Compound  Space group  Case  Theory  Remark  Result  lab value
TaNbAsP  Imm2  +6.75% shear strain between [001] and [010]  r2SCAN  doubtful  density of states within about 0.2 eV of the Fermi level 0.099 states/eV per atom  -
La2CoO4  I4/mmm  -  LAK  -  density of states within about 0.2 eV of the Fermi level 0.107 states/eV per atom; spin polarisation near the Fermi level -22.65 %; largest spin moment on one atom 2.361 μB  La2CoO4 (phase not stated): ordered moment = 2.9 μB (single crystal, for Co, same in both magnetic phases, not corrected for zero-point reduction, neutron diffraction)
titanium iridium oxide TiIrO₄  Cmmm  +1.5% uniaxial strain along [001]  PBEsol  -  density of states within about 0.2 eV of the Fermi level 0.376 states/eV per atom; energy relative to the unstrained cell 2.961 meV/atom  -
Tl-Al compound Tl₃Al  P6̄m2  -  revPBE  doubtful  density of states within about 0.2 eV of the Fermi level 0.389 states/eV per atom; mean Fermi velocity 8.166 10⁵ m/s  -
Fe₃TeO₆  R3  -  rSCAN  -  density of states within about 0.2 eV of the Fermi level 0.791 states/eV per atom; spin polarisation near the Fermi level -12.80 %; largest spin moment on one atom 3.924 μB  -
perovskite-type GdRh₃B  -  -1.2% uniaxial strain along [001]  PBE  -  density of states within about 0.2 eV of the Fermi level 0.680 states/eV per atom; spin polarisation near the Fermi level 0.79 %; largest spin moment on one atom 7.042 μB  -
Na₃Sb (trisodium antimonide)  Pmm2  -  PBE  -  density of states within about 0.2 eV of the Fermi level 0.267 states/eV per atom; mean Fermi velocity 6.471 10⁵ m/s  -
ordered Zr₀.₅Ti₀.₅N  R3̄m  +2% biaxial strain in the (0001) plane, other dimensions held  PBEsol  -  density of states within about 0.2 eV of the Fermi level 0.392 states/eV per atom  -
Nb3Ti2N5  I4/mmm  on the lattice of Hf3Ti2N5  PBEsol  -  density of states within about 0.2 eV of the Fermi level 0.468 states/eV per atom  -
rock-salt nickelous oxide  -  -  WC  not the ground state; doubtful  density of states within about 0.2 eV of the Fermi level 0.632 states/eV per atom; mean Fermi velocity 3.044 10⁵ m/s; largest spin moment on one atom 1.389 μB  ordered moment = 1.77 μB (rocksalt (cubic), antiferromagnetic, for Ni)
Ta-Nb-W-Ru compound TaNb₂WRu₂  P4mm  +1.5% biaxial strain in the (110) plane  LDA  -  density of states within about 0.2 eV of the Fermi level 0.834 states/eV per atom; energy relative to the unstrained cell 7.624 meV/atom; mean in-plane stress, positive in tension 5.223 GPa  -
Pt2Mo-type VNi₂  -  at 4.5 GPa  TPSS  -  density of states within about 0.2 eV of the Fermi level 0.867 states/eV per atom; mean Fermi velocity 3.456 10⁵ m/s  -
BaSrFeBiO₆  F4̄3m  +1% uniaxial strain along [110]  r2SCAN  not the ground state; doubtful  density of states within about 0.2 eV of the Fermi level 0.050 states/eV per atom; spin polarisation near the Fermi level 47.10 %  -
ordered Sn₀.₁Si₀.₄Ge₀.₅  R3m  +2% biaxial strain in the (0001) plane, other dimensions held  PBEsol  -  density of states within about 0.2 eV of the Fermi level 0.050 states/eV per atom; energy relative to the unstrained cell 8.803 meV/atom; mean in-plane stress, positive in tension 3.191 GPa  -
ordered NiGe₀.₅Si₀.₅  Pmc2₁  +1.5% shear strain between [001] and [010]  LDA  -  density of states within about 0.2 eV of the Fermi level 0.269 states/eV per atom; energy relative to the unstrained cell 1.193 meV/atom; shear stress 2.067 GPa  -
In-Al compound InAl₅  P2/m  -  PBE+D3  doubtful: the k-mesh, or the interpolation on it, may be too coarse  density of states within about 0.2 eV of the Fermi level 0.355 states/eV per atom  -